Calculated properties

crystal	space group	case	theory	remark	work function [eV]	measured
RuV$_{11}$	Immm	(001) surface, 6.2 Å film	r²SCAN+SOC	-	4.9	-
CaPd2InGa	-	(100) film, about 9 Å thick (on the ordered crystal's own axes), with Sn for the outermost Ga	rev-vdW-DF2	-	4.1	-
TaMgN$_2$	I4$_1$/amd	(101) surface, 11.5 Å film	HSEsol+SOC	-	2.9	-
TiHfSi$_4$	F222	(110) surface, 6.3 Å film	DFT (LDA)	-	4.2	-
InPd$_3$	P6$_3$/mmc	(0001) surface, 20.4 Å film	DFT (LDA)	doubtful	5.2	-
blossite (V$_2$Cu$_2$O$_7$)	-	(010) surface, 5.1 Å film	DFT-PBEsol	not the ground state; doubtful: the cell isn't fully relaxed	6.7	-
Al$_2$FeSc	P4/mmm	(110) surface, 8.3 Å film	DFT (LDA)	-	4.1	-
Nb$_{11}$Ta	Immm	(001) surface, 9.8 Å film	DFT-r2SCAN	-	3.5	-
alpha-Ti	P6$_3$/mmc	(10$\bar{1}$1) surface, 6.6 Å film	DFT-r2SCAN	-	3.9	Ti (P63/mmc): work function 4.33 eV
AuPt$_2$Fe	-	(11-20) film, about 8 Å thick	DFT-r2SCAN	-	4.9	-
Zn$_4$Pd$_5$Ta	P4/mmm	(110) surface, 8.0 Å film	HSEsol	-	4.5	-
Pt$_2$Ca$_5$	C2/c	(001) surface, 3.7 Å film	DFT-r2SCAN	-	2.8	-